{"compound": "VRh", "space_group": "Cmmm, no. 65", "method": "r2SCAN+SOC", "calculated bandgap energy [eV]": 0.00}
{"compound": "gold(II) fluoride", "space_group": "Cmce, no. 64", "system": "atomically thin sheet, 4 layers", "method": "r2SCAN+D3(BJ)", "E_vac − E_F [eV]": 6.25}
{"compound": "Ni2InSn", "space_group": "Pmm2, no. 25", "system": "Va_Sn (q = 0) (site 3 of 3), 24-atom cell, from the pure elements", "method": "AM05", "remark": "doubtful: it includes the strain energy of another functional's geometry", "formation energy [eV]": 2.10}
{"compound": "CsRbPdS2", "space_group": "Imm2, no. 44", "system": "Li_i (q = 0), 35-atom cell, from the pure elements", "method": "HSE06", "remark": "doubtful: it includes the strain energy of another functional's geometry", "formation energy [eV]": 0.93}
{"compound": "Hf4IrAu", "space_group": "P4/mmm, no. 123", "method": "SevenNet-0 (machine-learned potential)", "C44 [GPa]": 18.36, "ν_H": 0.429, "isotropic aggregate V_P [km s⁻¹]": 3.232, "transverse acoustic velocity v_T in polycrystalline form [km s⁻¹]": 1.139, "elastic-constant Debye temperature T_D [K]": 142.6}
{"compound": "neodymium(III) nitride", "space_group": "Fm-3m, no. 225", "system": "(110) slab, 5.3 Å film", "method": "PBEsol", "mean nearest-neighbour distance [Å]": 2.355, "slab thickness between the outermost nuclei [Å]": 3.356, "min. internuclear distance [Å]": 2.278}
{"compound": "Ba2CdZnO2S2", "space_group": "P3m1, no. 156", "method": "r2SCAN+rVV10", "ΔH_f [eV atom⁻¹]": -1.99}
{"compound": "BaV2CoO8", "space_group": "P-3, no. 147", "system": "(10-10) slab, 13.4 Å film", "method": "r2SCAN+rVV10", "remark": "doubtful: it includes the strain energy of another functional's geometry", "surface energy per unit area [J/m^2]": 0.74}
{"compound": "L12 VPd3", "system": "(111) slab, 6.6 Å film", "method": "BEEF-vdW", "E_vac − E_F [eV]": 4.97}
{"compound": "ScZrCu4Ga2", "space_group": "P-6m2, no. 187", "method": "r²SCAN", "unit-cell parameter a [Å]": 4.182, "c [Å]": 7.988, "ρ [g/cm3]": 7.271, "mean nearest-neighbour distance [Å]": 2.554, "min. internuclear distance [Å]": 2.484}
{"compound": "Zr2TiMoSe8", "space_group": "C2/m", "system": "sheet, 1 layer", "method": "LDA", "E_vac − E_F [eV]": 5.45}
{"compound": "CsCaHF2", "space_group": "P4/mmm", "system": "Na substituting for Ca, 1 in 6", "method": "PBEsol", "remark": "doubtful: the moment doesn't fit the electron count, so bands are partly filled on this k-mesh", "net spin magnetic moment per cell [μ_B]": 0.778, "largest atomic spin magnetic moment [μ_B]": 0.194}
{"compound": "delafossite silver aluminium oxide", "space_group": "R-3m, no. 166", "system": "As_O, 1 in 14", "method": "HSE06", "remark": "doubtful", "calculated width of the largest electronic gap close to E_F [eV]": 0.613, "experiment": "undoped AgAlO2 (R-3m): optical gap 3.6 eV (powder, diffuse reflectance)"}
{"compound": "AgRhF4", "space_group": "C2/c, no. 15", "method": "PBEsol", "calculated width of the largest electronic gap close to E_F [eV]": 1.108, "calculated energy separation between the highest filled and lowest empty states [eV]": 1.108}
{"compound": "WMo2Ru5", "space_group": "Fmm2, no. 42", "method": "PET-OMat-S (machine-learned potential)", "volume [A^3/atom]": 14.6}
{"compound": "TaFe", "space_group": "Pm-3m, no. 221", "method": "PBEsol", "orbital moment m_orb of the most strongly magnetic element [μ_B]": 0.039}
{"compound": "Ca3Ag2F8", "space_group": "P2/m", "method": "HSE03+SOC", "calculated min. direct gap [eV]": 4.075}
{"compound": "Rb5AuO2Te", "space_group": "P4/mmm, no. 123", "method": "OFR2", "ΔH_f [eV atom⁻¹]": -1.09}
{"compound": "Ba4As2ClI", "space_group": "P2/m, no. 10", "system": "Va_Cl (q = 0), 32-atom cell", "method": "r2SCAN+rVV10", "net spin magnetic moment per cell [μ_B]": 1, "largest atomic spin magnetic moment [μ_B]": 0.019}
{"compound": "V6CuAg3", "space_group": "Amm2, no. 38", "method": "PET-OMat-S (machine-learned potential)", "bulk elastic modulus [GPa]": 132}
{"compound": "BaSrHfSe4", "space_group": "Pm, no. 6", "method": "HSE06", "remark": "doubtful: the cell and its end members may not have kept one structure", "formation energy referenced to the P21/m phases of Ba2HfSe4 and Sr2HfSe4 [meV/atom]": 10.39}
{"compound": "TiSn4Se10", "system": "Va_Se (q = 0) (site 5 of 5) in a sheet, 30-atom cell, from the pure elements", "method": "r²SCAN", "formation energy [eV]": 1.38}
{"compound": "MgSn2HgTe4", "space_group": "P2/m, no. 10", "system": "Va_Hg (q = 0), 32-atom cell, from the pure elements", "method": "BLYP", "remark": "doubtful: it includes the strain energy of another functional's geometry", "formation energy [eV]": -0.20}
{"compound": "LaAu3Ge", "space_group": "P1, no. 1", "system": "Al_Ge, 1 in 7", "method": "PBEsol", "average DOS within approximately ±0.4 eV of the Fermi level [states/eV per atom]": 0.408}